Calculated properties

crystal; space group; case; functional; calculated band gap [eV]; expt.
Na2 O6 Sn1 Te1; R-3; -; HSE06@PBE; 2.54; -
F10 Hf1 Pb3; Pmmm; -; PBEsol0; 5.18; -
α-Si3N4; P31c; +0.8% biaxial strain in the (0001) plane; GFN1-xTB (tight binding); 4.64; unstrained Si3N4 (P31c): optical gap 5.6 eV (powder, diffuse reflectance edge)
BaSn2PAs; P4mm; at 6 GPa; WC; 0.00; -